Simulation summary

Ti<sub>5</sub>ZnAl<sub>2</sub> (space group C2/m), Sn dopant on an Al site (SnAl), 1 out of 8 / r²SCAN / substitutional energy 0.37 eV
La<sub>6</sub>GaSb<sub>2</sub>, (10-10) film, slab thickness of about 15 Å, indexed in the ordered cell, La atoms nearest the surface replaced with Lu / r²SCAN / vacuum work function 2.97 eV
ordered W<sub>0.5</sub>Mo<sub>0.5</sub>SiC<sub>2</sub>(11-20) surface (space group P3m1), film thickness 7.7 Å / optB88-vdW (remark: doubtful: it includes the strain energy of another functional's geometry) / surface energy 2.36 J/m^2
Sr2Cu4ZnSi3 (space group C222), Ge substituting for Si (4-fold site), 1 in 9 / BLYP (remark: doubtful: it includes the strain energy of another functional's geometry) / substitutional energy -0.16 eV
KICl2 (space group R-3m), Br substituting for I, 1 in 7 / SevenNet-0 (machine-learned potential) / substitutional energy 0.17 eV
Ir<sub>3</sub>Se<sub>2</sub>Te<sub>4</sub>(110) surface (space group C2/m), film thickness 7.7 Å / N12 / density of states N(E) averaged over approximately E<sub>F</sub> ± 0.2 eV 0.584 states/eV per atom
AlSiTe (space group R-3m) / r2SCAN+rVV10 / lattice constant a 3.994 Å / cell parameter along the c axis 35.34 Å / ρ 3.728 g/cc / ⟨d<sub>NN</sub>⟩ 2.498 Å / mean interlayer spacing ⟨d⟩ 11.78 Å
ordered PbS<sub>0.5</sub>Se<sub>0.5</sub> (space group Pmmm), P dopant on a S site (PS) (site 1 of 2), 1 out of 6 / HSE06 / calculated max. energy gap near E<sub>F</sub> 0.438 eV / calculated energy of the lowest unoccupied state relative to the highest occupied state 0.000 eV [experiment: undoped PbS0.5Se0.5 (alloy, Fm-3m): band gap = 0.33 eV (300 K)]
Ag<sub>2</sub>Al(010) surface (space group P2<sub>1</sub>/m), film thickness 10.4 Å / TM (remark: doubtful) / density of states N(E) averaged over approximately E<sub>F</sub> ± 0.2 eV 0.277 states/eV per atom
SrFeCoSi2 (space group I-4m2) / PET-OMat-S (machine-learned potential) / lowest zone-center optical phonon frequency (negative if imaginary) 146.3 1/cm
SrCa3Sn4O12 (space group Pm), Al substituting for Sn (site 2 of 2), 1 in 8 / vdW-DF2 (remark: doubtful: it includes the strain energy of another functional's geometry) / substitutional energy -2.08 eV
Rh3Zn2Al (space group Cmmm), (010) surface, 6.3 Å film / r²SCAN / surface energy 2.15 J/m^2
ordered Ta<sub>0.8</sub>Nb<sub>0.2</sub> (space group I4/m), neutral missing Ta atom (VTa), 25-atom supercell / r²SCAN / density of states N(E) averaged over approximately E<sub>F</sub> ± 0.4 eV 1.262 states/eV per atom
PtTiNb2S8 (space group P3m1) / GFN1-xTB (tight binding) / density of states N(E) averaged over approximately E<sub>F</sub> ± 0.4 eV 0.833 states/eV per atom
Nb<sub>3</sub>N(100) surface (space group Pnma), film thickness 8.2 Å / r2SCAN+SOC / density of states N(E) averaged over approximately E<sub>F</sub> ± 0.2 eV 0.570 states/eV per atom
Ca<sub>2</sub>IrZn<sub>6</sub>(0001) surface (space group P-3m1), film thickness 11.9 Å / LDA / vacuum work function 3.18 eV